Computed values

| Crystal | Symmetry | Case | Theory | Remark | Result | experimental value |
|---|---|---|---|---|---|---|
| ordered HfS1.5Se0.5 | Cm, no. 8 | - | vdW-DF-cx | doubtful: the gap is so narrow that the bands may be inverted | CBM effective mass 1.90 m_e | - |
| ordered TiSi0.625Ge0.375 | P2/m, no. 10 | - | DFT-PBEsol | - | lowest Γ-point phonon frequency excluding acoustic modes (imaginary reported as negative) 53.71 cm^-1 | - |
| KCrP2S7 | C2, no. 5 | - | DFT (LDA) | - | net magnetic moment μ 0.3 Bohr magnetons per atom | - |
| ZrTaC2 | R-3m, no. 166 | ε_[0001] = -2%, uniaxial | DFT-PBE | - | density of electronic states g(E) within roughly 0.2 eV on either side of the Fermi level 0.271 states/eV per atom; average Fermi velocity 7.326 10⁵ m/s | - |
| Mo3ReS8 | P-6m2 | -3% uniaxial strain along [1-100] | PBE+D3(BJ) | - | density of electronic states g(E) within roughly 0.4 eV on either side of the Fermi level 0.240 states/eV per atom; elastic strain energy 9.362 meV/atom; uniaxial stress (tension positive) -6.042 GPa | - |
| Ga2AlPAs2 | I-4m2 | - | DFT-PBEsol | - | formation enthalpy -0.4 eV per atom | - |
| ordered W0.6Mo0.4Si2 | Fmmm, no. 69 | - | PET-MAD-S 1.6 (machine-learned potential) | - | formation enthalpy -0.4 eV per atom | - |
| ordered Cd0.75Zn0.25Te | P-43m, no. 215 | - | B3LYP | - | calculated energy gap 1.8 eV | - |
| MgCdZn2O4 | Pm, no. 6 | ε_[010] = +2.4%, uniaxial | PET-OMAD-S (machine-learned potential) | - | mean atomic volume 13 Å³ per atom | - |
| lanthanum yttrium oxide | P3m1, no. 156 | pressure: 5 GPa | DFT-PBEsol | - | mean atomic volume 14 Å³ per atom | - |
| GaBP2 | P3m1, no. 156 | - | DFT-PBEsol | - | formation enthalpy -0.1 eV per atom | - |
| scandium tantalate | I-4m2, no. 119 | - | DFT-r2SCAN | doubtful: it includes the strain energy of another functional's geometry | formation enthalpy -3.5 eV per atom | - |
| ordered Cd0.25Zn0.75O | P-43m, no. 215 | - | HSE06@PBE | - | calculated min. direct gap 1.952 eV | Cd0.25Zn0.75O (alloy, P63mc): band gap = 2.46 eV (film, near-band-edge luminescence) |
| Ag2CuAl | P4/mmm, no. 123 | pressure: 4 GPa | DFT-PBEsol | - | lattice parameter a 3.958 Å; unit-cell parameter c 3.681 Å; mass density 8.819 g/cm3; ⟨dNN⟩ 2.703 Å; min. Al–1NN distance 2.703 Å; longest Al bond length in the first coordination shell 2.799 Å | - |
| Pb2Zn3S4Se | Imm2, no. 44 | - | DFT-PBE | - | formation enthalpy -0.6 eV per atom | - |
| Sn3Nb3C4Ge2 | P3m1, no. 156 | - | DFT (LDA) | - | density of electronic states g(E) within roughly 0.4 eV on either side of the Fermi level 0.493 states/eV per atom | - |
| TaNb2P3 | Fdd2, no. 43 | (001) biaxial strain, ε = +0.75% | PET-OMAD-S (machine-learned potential) | - | elastic strain energy 1.796 meV/atom; half-trace of the in-plane stress tensor (compression negative) 2.494 GPa | - |
| protactinium nitride | P63mc, no. 186 | - | revTPSS | - | density of electronic states g(E) within roughly 0.2 eV on either side of the Fermi level 1.239 states/eV per atom; average Fermi velocity 2.008 10⁵ m/s; energy relative to the rock-salt phase 640.7 meV/atom | - |
| 2H-tungsten diselenide | - | ε_[0001] = -1.2%, uniaxial | PBE+D3(BJ) | - | mean transverse strain ε_trans 0.075 % | - |
| Zr3CN | R3c | +1% biaxial strain in the (0001) plane | DFT-PBEsol | - | calculated energy gap 0.0 eV | - |
| AgCu2In | F-43m, no. 216 | - | r²SCAN+rVV10 | - | density of electronic states g(E) within roughly 0.2 eV on either side of the Fermi level 0.254 states/eV per atom; average Fermi velocity 13.48 10⁵ m/s | - |
| vacancy-ordered double perovskite Cs2PdI6 | - | ε_[110] = +2%, uniaxial | DFT-PBEsol | without LO-TO splitting | top zone-centre optical mode 201 cm^-1 | - |
| ordered Ta1.5Nb1.5Al2 | Amm2, no. 38 | in the Ta3Nb3Ga4 lattice | DFT-r2SCAN | - | ⟨dNN⟩ 2.572 Å; mean bond length between the Al site and its 9 nearest neighbours 2.670 Å | - |
| ordered Mg0.5Zn0.5O | Cmmm, no. 65 | (001) biaxial strain, ε = +0.8% | DFT-PBE | without LO-TO splitting | top zone-centre optical mode 569 cm^-1 | - |